Calculated properties

compound, space group, case, method, remark, result, experimental value
CFeGaLa2, "P4/mmm, no. 123", -, HISS, -, calculated E_gap 0.0 eV, -
AgAlBaF6, "P312, no. 149", under an applied pressure of 3 GPa, DFT (PBEsol), -, median of the optical transition energies 13.15 eV, -
MgZrPdHg, F-43m, -, vdW-DF-cx, -, cell volume per atom 18 A^3/atom, -
AlCoCuRu, "P4mm, no. 99", under +4.5% shear between [001] and [110], PBEsol+SOC, -, magnetization M 0.4 μB/atom, -
CMo3N3Nb, "P3m1, no. 156", -, PBEsol+DMFT, -, largest local d moment surviving at long times in the paramagnet 0.093 μ_B; maximum instantaneous local moment of a d shell 1.722 μ_B; m*/m_band 1.115, -
Cu2FrLiNa2P2, "C2/m, no. 12", under an applied pressure of 1 GPa, B3PW91, -, calculated E_gap 1.7 eV, -
IrPY, "P-6m2, no. 187", -, DFT (PBEsol), -, D(E) averaged from about 0.2 eV below to about 0.2 eV above EF 0.642 states/eV per atom; Fermi-surface average of vF 4.833 10⁵ m/s; Voigt–Reuss–Hill shear modulus 51.62 GPa; Young's modulus (Voigt–Reuss–Hill average) 138.6 GPa; elastic constant C11 277.2 GPa; elastic constant C12 181.2 GPa, -
BeCu2GeS4, "I-4, no. 82", -1% equibiaxial strain in (001), GW (G0W0@r2SCAN), -, onset energy of strong light absorption (abs. coeff. 10/μm) 2.644 eV; reflectivity R(λ = 589 nm) 25.35 %; refractive index n (λ = 589 nm) 3.028; imaginary refractive index (589 nm) 0.007; refractive index n (λ = 193 nm) 2.503; imaginary refractive index (193 nm) 1.703, -
OV2, "P-3m1, no. 164", at the lattice parameters of Ti2O, r2SCAN+rVV10, -, D(E) averaged from about 0.2 eV below to about 0.2 eV above EF 1.376 states/eV per atom; Fermi-surface average of vF 2.538 10⁵ m/s, -
BaLi2GeS4, I-42m, -, DD-PBE0, -, calculated smallest direct gap 3.511 eV, band gap = 3.66 eV (powder)
ErO8Rb3V2, "P-3m1, no. 164", -, mBEEF, not the ground state, magnetization M 0.2 μB/atom, -
Co3GeNi3Si5, "Pmm2, no. 25", -0.5% equibiaxial strain in (001), DFT (PBEsol), -, longest Ge–X distance (X = first-shell neighbor) 2.849 angstrom; perpendicular strain ε⊥ along the (001) normal 0.313 %, -
Al2Ru, "Fddd, no. 70", -2% equibiaxial strain in (001), DFT (r2SCAN), -, cell volume per atom 13 A^3/atom, -
CoCuF6Rh, "P312, no. 149", -, PET-OMat-S (machine-learned potential), -, minimum optical phonon frequency ω_min at the Γ point (imaginary modes negative) 106.3 cm-1, -
BGaIn3P5, "R3m, no. 160", -, PET-OMat-S (machine-learned potential), -, E_form 0.0 eV per atom, -
CGaLuRu2, "Cmcm, no. 63", -, hybrid DFT (HSE06), -, cell volume per atom 15 A^3/atom, -
Sc6UO12, R-3, -, r2SCANh, -, calculated E_gap 3.3 eV, -
MnPdPtO6, P-31c, -, rev-vdW-DF2, -, cell volume per atom 11 A^3/atom, -
Li2Se3Si, "Cc, no. 9", -, DFT-LDA, -, E_form -0.9 eV per atom, -
MnTiF6, P-1, -1% biaxial strain in the (010) plane, hybrid DFT (HSE06), doubtful, electron effective mass 4.85 m₀, -
Hg2RbScTe4, "I222, no. 23", under +0.75% shear between [010] and [100], sX-LDA, -, calculated E_gap 1.7 eV, -
RhPt8, I4/mmm, +0.75% uniaxial strain along [001], GFN1-xTB (tight binding), -, "strain energy Es 0.084 meV per atom; uniaxial stress (+ tensile, − compressive) 0.260 GPa", -
Cu2NbNi2Ti, "P-3m1, no. 164", -, PET-OMat-S (machine-learned potential), -, elastic constant C44 36.68 GPa; Poisson's ratio (Hill) 0.341; polycrystalline longitudinal sound velocity 5.447 km/s; transverse wave speed cT in a polycrystalline solid 2.677 km/s; Debye temperature (elastic) 379.3 K, -
CeCu2Pb2, I4/mmm, -, PBEsol+SOC, -, D(E) averaged from about 0.2 eV below to about 0.2 eV above EF 2.073 states/eV per atom; largest local magnetic moment (spin contribution) 0.788 μ_B; largest magnitude of the atomic orbital moment μL 0.955 μ_B, -
AsPd5V, "P4/mmm, no. 123", -, PBEsol+SOC, -, magnetization M 0.3 μB/atom, -
CoSe2Zr6, "P-62m, no. 189", -, PBEsol+DMFT, -, calculated E_gap 0.0 eV, -
Mg2O6SrU, "R-3, no. 148", -, DFT (PBEsol), -, cell volume per atom 14 A^3/atom, -
Ti4W5, I4/mmm, +2.4% uniaxial strain along [100], DFT (r2SCAN), -, lattice parameter c 3.142 angstrom; density 12.60 g cm⁻³; avg. NN distance rNN 2.711 angstrom; shortest W nearest-neighbour distance 2.696 angstrom; longest W–X distance (X = first-shell neighbor) 3.142 angstrom; average transverse strain -0.755 %, -
CrGeV6, "P-3, no. 147", -, DFT (r2SCAN), -, E_form -0.2 eV per atom, -
LaYNi4Ga2, P-6m2, +2.4% biaxial strain in the (0001) plane, TPSS, -, D(E) averaged from about 0.2 eV below to about 0.2 eV above EF 0.641 states/eV per atom, -
β-CrO4P, -, "AFM, alternating (010) planes", WC, -, largest local magnetic moment (spin contribution) 2.334 μ_B, "CrO4P (Cmcm): ordered moment = 2.55 μB (for Cr, give or take 0.1, at 5 K, by neutron diffraction, on a powder)"
AgAuCs2Se2, "P-6m2, no. 187", -, WC, -, E_form -0.8 eV per atom, -